Calculated properties

Calculations on Pb3ZrTi2O9 [P4mm] ((001)-plane biaxial strain: +2.25%, cell clamped out of plane) with MACE-MPA-0 (machine-learned potential) yield a ΔE vs. the undeformed cell of 10.68 meV per atom and a mean in-plane stress σ∥ (positive = tensile) of 4.858 GPa. With HSEsol, we obtain for CdZnSSe [Pmm2] (lattice fixed to that of PbZnSSe) a theoretical energy band gap of 1.0 eV. Experiment gives Cd0.5Zn0.5S0.5Se0.5 (wurtzite, P63mc) a band gap of 2.43 eV (film, 300 K, optical transmission). With PBEsol, we obtain for wüstite (FeO) (+3.38% shear, axes [110] and [001]) a magnetization M of 2.0 μB per atom. With PBE, we obtain for Hf2Ti3N5 [R-3m] (+1% (0001) biaxial strain) a strain component in the direction normal to (0001) of -0.753 %. Calculations on CdPbAsCl [P3m1] (at a pressure of 1.5 GPa) with vdW-DF-cx yield a mean atomic volume of 26 A^3/atom. With LDA, we obtain for K4ZnP2 [C2221] ((001)-plane biaxial strain: +4.5%, cell clamped out of plane) an effective mass of electrons of 0.23 m_e. With PET-OMat-S (machine-learned potential), we obtain for BaZrS3 [P63/mmc] a single-crystal elastic constant C11 of 74.13 GPa, a single-crystal elastic constant C12 of 31.11 GPa, a single-crystal elastic constant C13 of 13.32 GPa, a single-crystal elastic constant C33 of 93.87 GPa and a single-crystal elastic constant C44 of -9.65 GPa. With optB88-vdW, we obtain for HfNbSi2C4 [P3m1] (uniaxial [0001] strain of +1.5%, laterally clamped) a D(E) averaged from about 0.4 eV below to about 0.4 eV above EF of 0.277 states/eV per atom, a ΔE vs. the undeformed cell of 2.849 meV per atom and a uniaxial stress (+ tensile, − compressive) of 4.594 GPa. Calculations on RbNiCl3 [P63/mmc] with PBE yield a cell parameter a of 7.106 Å, a lattice parameter c of 5.970 Å, a volumetric mass density of 3.187 g/cm³ and an average distance from each atom to its closest neighbor of 2.641 Å. In experiments on RbNiCl3 (P63/mmc), a = 6.93, c = 5.89 Å (20 K, indexing of a neutron Laue pattern). With PBE, we obtain for ZrSiGe2 [R3m] a volumetric mass density of 4.352 g/cm³, an average distance from each atom to its closest neighbor of 2.486 Å, a cell parameter a of 4.006 Å, a lattice parameter c of 21.79 Å and a mean bond length between the Zr site and its 4 nearest neighbours of 2.668 Å. With PBE0, we obtain for GaAl3N4 [P3m1] (+1.6% uniaxial strain along [0001], other dimensions held) a theoretical minimum direct energy gap of 5.396 eV. In experiments on Al0.75Ga0.25N (alloy, wurtzite, P63mc), the band gap is 5.25 eV (film, 300 K, deep-UV photoluminescence). With LDA, we obtain for a two-dimensional crystal of Sb2SSeTe (+3% in-plane biaxial strain) a ΔE vs. the undeformed cell of 13.41 meV per atom and an average in-plane stress (tensile positive) of 2.540 N/m. Calculations on rutile SnO2 [P42/mnm] (+2% biaxial strain in the (001) plane) with SCAN yield a theoretical energy band gap of 1.5 eV. In the lab, SnO2 (P42/mnm) shows a band gap of 3.6 eV (n-type). Calculations on ScY2Al3N6 [P3m1] with r2SCAN yield an orientationally averaged effective hole mass (harmonic average) of 3.085 m_e. With PBE+D3(BJ), we obtain for Mo3WS8 [Pmm2] a theoretical minimum direct energy gap of 1.416 eV. Calculations on ScTiTaO6 [P42nm] (lattice fixed to that of AlTiTaO6) with LAK yield an orientationally averaged effective hole mass (harmonic average) of 2.031 m_e.